Calculated properties

Calculations on monoclinic ZrO₂ (P21/c) with 3.12% of its metal sites occupied by Ge and 1.56% of its O sites empty, the vacancies being uncompensated (fully relaxed, single Zr₃₁GeO₆₃ SQS) with HSE06 on r2SCAN+rVV10 geometries (remark: not checked against measurements) yield a theoretical bandgap energy (counting any defect levels) of 3.5 eV.
Calculations on a 4-layer stack of BN in Ab Bc Cb Ba stacking (sites lettered from the bottom, anions in capitals) with HSE06 on r2SCAN+rVV10 geometries (remark: not checked against measurements) yield a theoretical bandgap energy of 5.5 eV.
Calculations on the polar Pca2₁ phase of Hf₀.₅Zr₀.₅O₂ with 6.25 cat.% Gd and compensating vacancies on 1.56% of O sites ((001) film, ε_xx = ε_yy = 0%, single SQS cell (Hf₁₅Zr₁₅Gd₂O₆₃)) with HSE06 on r2SCAN+rVV10 geometries (remark: not checked against measurements; 4f levels left out) yield a theoretical bandgap energy (counting any defect levels) of 4.9 eV.
Calculations on perovskite CaTiO3 with 7 Hf for Ti in 8 formula units (one quasi-random cell, stress-free, space group P-1) with DFT-PBEsol (remark: not checked against measurements) yield a theoretical bandgap energy of 3.3 eV.
With HSE06 on r2SCAN+rVV10 geometries, we obtain for tetragonal P42/nmc ZrO₂ with Gd substituting 6.25% of the cation sites and F substituting 3.12% of the anion sites (fully relaxed, single Zr₃₀Gd₂O₆₂F₂ SQS) (remark: not checked against measurements; 4f levels left out) a theoretical bandgap energy (counting any defect levels) of 5.7 eV.
Calculations on Ca-Hf co-doped wurtzite AlN with 8.33% Ca and 8.33% Hf on the cation sites ((0001) film, ε_xx = ε_yy = 0%, single SQS cell (Al₄₀Ca₄Hf₄N₄₈)) with HSE06 on r2SCAN+rVV10 geometries (remark: this method missed its lab check) yield a theoretical bandgap energy (counting any defect levels) of 3.7 eV.
With HSE06 on r2SCAN+rVV10 geometries, we obtain for polar orthorhombic (Pca21) HfO2 with N on 6.25% of the anion sites and compensating vacancies on 3.12% of the O sites (stress-free, Hf32O58N4 cell) (remark: not checked against measurements) a theoretical bandgap energy (counting any defect levels) of 4.8 eV.
With HSE06 on r2SCAN+rVV10 geometries, we obtain for the polar Pca2₁ phase of HfO₂ with 6.25 cat.% Ni and compensating vacancies on 3.12% of O sites (stress-free, one Hf₃₀Ni₂O₆₂ SQS, most favourable unconstrained ferroelectric reversal path identified in a cell of 32 f.u.) (remark: an electronic state is unsure) a theoretical bandgap energy (at the transition state) of 4.2 eV.
Calculations on the polar Pca2₁ phase of ZrO₂ with 3.12 cat.% Sr and compensating vacancies on 1.56% of O sites (epitaxially strained to the (001) plane of the polar phase at 0% biaxial strain, in its own lowest-energy orientation, single Zr₃₁SrO₆₃ SQS) with HSE06 on r2SCAN+rVV10 geometries (remark: not checked against measurements) yield a theoretical bandgap energy (counting any defect levels) of 5.1 eV.
With DFT-HSE06, we obtain for tetragonal (P42/nmc) Hf0.5Zr0.5O2 with Ge on 3.12% of the cation sites and Ti on 3.12% of the cation sites (stress-free, one quasi-random Hf15Zr15GeTiO64 cell) (remark: not checked against measurements; the tetragonal cell is distorted, and is tetragonal only on average) a theoretical bandgap energy (counting any defect levels) of 5.2 eV.
With HSE06 on r2SCAN+rVV10 geometries, we obtain for La-doped wurtzite Al₀.₇₅Sc₀.₂₅N with La on 16.7% of cation sites ((0001) film, equibiaxial strain +1%, one SQS realization (Al₂₈Sc₁₂La₈N₄₈), lowest unconstrained path found for polarization switching in 48 f.u.) a theoretical bandgap energy (at the transition state) of 3.2 eV.
With HSE06 on r2SCAN+rVV10 geometries, we obtain for P42/nmc tetragonal Hf₀.₅Zr₀.₅O₂ containing 3.12% cerium on the metal sites (fully relaxed, single Zr₁₆Hf₁₅CeO₆₄ SQS) (remark: not checked against measurements) a theoretical bandgap energy (counting any defect levels) of 4.3 eV.
Calculations on Sc-doped wurtzite AlN with Sc on 16.7% of cation sites ((0001) film, ε_xx = ε_yy = +2%, single SQS cell (Al₄₀Sc₈N₄₈)) with r2SCAN+rVV10 (remark: the same calculation in HSE06 missed its lab check) yield a theoretical bandgap energy (counting any defect levels) of 3.9 eV.
With DFT (LDA), we obtain for the polar Pca2₁ phase of HfO₂ with 3.12 cat.% Ba and compensating vacancies on 1.56% of O sites ((001) film, ε_xx = ε_yy = +1%, single SQS cell (Hf₃₁BaO₆₃)) (remark: not checked against measurements) a theoretical bandgap energy (counting any defect levels) of 3.9 eV.
With DFT-r2SCAN, we obtain for layered hexagonal (held flat) AlN with Ca on 8.33% of the cation sites and Si on 8.33% of the cation sites (clamped to the wurtzite phase's (0001) plane at -2% biaxial strain, one quasi-random Al40Ca4Si4N48 cell) (remark: the same calculation in HSE06 missed its lab check) a theoretical bandgap energy (counting any defect levels) of 3.5 eV.
With HSE06 on r2SCAN+rVV10 geometries, we obtain for B-doped wurtzite GaN with B on 8.33% of cation sites (film orientation (0001), biaxial strain -3%, one Ga₄₄B₄N₄₈ SQS, switching path: uniform, via layered hexagonal) a theoretical bandgap energy (at the transition state) of 3.0 eV.
With r2SCAN+rVV10, we obtain for wurtzite GaN, 180° domain wall, (112̄0) wall plane (armchair inversion domain boundary, -3% biaxial strain perpendicular to the c axis) (remark: not checked against measurements; small changes of the gap are unreliable) a theoretical bandgap energy (of a single domain, on the supercell's k-mesh) of 2.4 eV, a theoretical bandgap energy (with the walls, on the supercell's k-mesh) of 2.5 eV, a valence band maximum referenced to the monodomain VBM of -0.03 eV and a conduction band edge energy referenced to the single-domain conduction band edge of 0.08 eV.
With r2SCAN+rVV10, we obtain for monolayer GaSe-type AlS on a polar monolayer of CuInP2S6 (√3×√3 on 1×1 cells, rotated by 30°, the polar layer strained to fit, the polar layer's dipole away from GaSe-type AlS, which lies on its side without the Cu) (remark: not checked against measurements) a theoretical bandgap energy of 1.8 eV.
With r2SCAN+rVV10, we obtain for the polar Pca2₁ phase of ZrO₂ with 6.25 cat.% Y and compensating vacancies on 1.56% of O sites (epitaxially strained to the (111) plane of the polar phase at -3% biaxial strain, in its own lowest-energy orientation, single Zr₃₀Y₂O₆₃ SQS) (remark: not checked against measurements) a theoretical bandgap energy (counting any defect levels) of 3.7 eV.
Calculations on o-Zr₃N₄ with RPBE//rev-vdW-DF2 (remark: on a k-mesh that can miss the band edges) yield a theoretical bandgap energy of 1.1 eV. In the lab, it shows a band gap of 1.8 eV (optical absorption).
Calculations on scandium-doped tetragonal Hf₀.₅Zr₀.₅O₂ (space group P42/nmc) with Sc on 6.25% of its cation sites and compensating vacancies on 1.56% of its O sites (epitaxially strained to the (111) plane of the polar phase at +1% biaxial strain, in its own lowest-energy orientation, single Hf₁₅Zr₁₅Sc₂O₆₃ SQS) with DFT-PBEsol (remark: not checked against measurements) yield a theoretical bandgap energy (counting any defect levels) of 4.0 eV.
Calculations on zinc blende AlN with La on 25% of the cation sites (stress-free, one quasi-random Al36La12N48 cell) with HSE06 on r2SCAN+rVV10 geometries (remark: this method missed its lab check) yield a theoretical bandgap energy (counting any defect levels) of 3.0 eV.
With DFT (LDA), we obtain for Hf₀.₅Zr₀.₅O₂ + 6.25 at.% Ti (cation basis), orthorhombic Pbca, antipolar (epitaxially strained to the (111) plane of the polar phase at +3% biaxial strain, in its own lowest-energy orientation, single Hf₁₅Zr₁₅Ti₂O₆₄ SQS) (remark: not checked against measurements) a theoretical bandgap energy (counting any defect levels) of 2.9 eV.
With DFT-HSE06, we obtain for polar o-Hf₀.₅Zr₀.₅O₂ with 12.5% of the cations replaced by C (fully relaxed, single Hf₁₄Zr₁₄C₄O₆₄ SQS) (remark: not checked against measurements) a theoretical bandgap energy (counting any defect levels) of 5.0 eV.
With HSE06 on r2SCAN+rVV10 geometries, we obtain for indium-doped zinc blende Ga₀.₇₅Sc₀.₂₅N, 16.7 at.% on the cation sublattice (fully relaxed, single Ga₂₈Sc₁₂In₈N₄₈ SQS) (remark: this method missed its lab check) a theoretical bandgap energy (counting any defect levels) of 3.0 eV.
Calculations on wurtzite-type GaN containing Zr at 18.8% of cation sites and charge-balancing cation vacancies at 6.25% of cation sites (stress-free, one Ga₃₆Zr₉N₄₈ SQS, most favourable unconstrained ferroelectric reversal path identified in a cell of 48 f.u.) with HSE06 on r2SCAN+rVV10 geometries yield a theoretical bandgap energy (at the transition state) of 2.8 eV.
Calculations on P21/c Hf₀.₅Zr₀.₅O₂ with 6.25% of the cations replaced by Ge (epitaxially strained to the (111) plane of the polar phase at -2% biaxial strain, in its own lowest-energy orientation, single Hf₁₅Zr₁₅Ge₂O₆₄ SQS) with r2SCAN+rVV10 (remark: not checked against measurements; the monoclinic phase is strongly distorted) yield a theoretical bandgap energy (counting any defect levels) of 4.6 eV.
With HSE06 on r2SCAN+rVV10 geometries, we obtain for polar orthorhombic (Pca21) HfO2 with La on 3.12% of the cation sites and Ta on 3.12% of the cation sites (stress-free, one quasi-random Hf30LaTaO64 cell, uniform polarization reversal through the tetragonal structure) a theoretical bandgap energy (at the transition state) of 5.5 eV.
Calculations on the tetragonal P42/nmc phase of ZrO₂ with Y (6.25% of cation sites) and Ga (6.25% of cation sites), charge-balanced by vacancies on 3.12% of the O sublattice (fully relaxed, single Zr₂₈Y₂Ga₂O₆₂ SQS) with DFT-r2SCAN (remark: not checked against measurements) yield a theoretical bandgap energy (counting any defect levels) of 4.4 eV.
With HSE06 on r2SCAN+rVV10 geometries, we obtain for polar orthorhombic (Pca21) HfO₂ with Y on 6.25% of the cation sites and F on 3.12% of the anion sites (fully relaxed, single Hf₃₀Y₂O₆₂F₂ SQS) (remark: not checked against measurements) a theoretical bandgap energy (counting any defect levels) of 6.1 eV.
With HSE06 on r2SCAN+rVV10 geometries, we obtain for Y-doped wurtzite GaN with Y on 8.33% of cation sites ((0001) film, ε_xx = ε_yy = -1%, single SQS cell (Ga₄₄Y₄N₄₈)) (remark: this method missed its lab check) a theoretical bandgap energy (counting any defect levels) of 3.3 eV.
With r2SCAN+rVV10, we obtain for wurtzite Ga0.75Sc0.25N with Y on 12.5% of the cation sites (stress-free, one quasi-random Ga30Sc12Y6N48 cell) (remark: the same calculation in HSE06 missed its lab check) a theoretical bandgap energy (counting any defect levels) of 2.6 eV.